First-principles data

- CdSrP₄O₁₂ in P2₁/c, monoclinic: r2SCAN meta-GGA r2SCAN band gap before spin-orbit correction 5.41 eV
- HgCsAsSe₃ in P2₁/c, monoclinic: r2SCAN meta-GGA r2SCAN band gap before spin-orbit correction 1.78 eV
- LaPO₄ in I4₁/a, tetragonal: r2SCAN meta-GGA r2SCAN band gap before spin-orbit correction 5.03 eV; vs experiment: LaPO4 (P21/c): band gap = 8.7 eV
- GaSr₂AsTe₅ in Cmc2₁, orthorhombic: r2SCAN meta-GGA r2SCAN band gap before spin-orbit correction 0.94 eV
- SnGa₄S₇ in Pmn2₁, orthorhombic: r2SCAN meta-GGA r2SCAN band gap before spin-orbit correction 2.97 eV; vs experiment: SnGa4S7 (Pc): band gap = 3.1 eV
- CrTlNaO₄ in P2₁/m, monoclinic: r2SCAN meta-GGA r2SCAN band gap before spin-orbit correction 2.91 eV
- ordered ZnSn₀.₅Ge₀.₅N₂ in Pmn2₁, orthorhombic: r2SCAN meta-GGA r2SCAN band gap before spin-orbit correction 1.03 eV
- C₁₂H₁₀Cl₃NO₃S in P2₁/m, monoclinic: r2SCAN meta-GGA r2SCAN band gap before spin-orbit correction 4.04 eV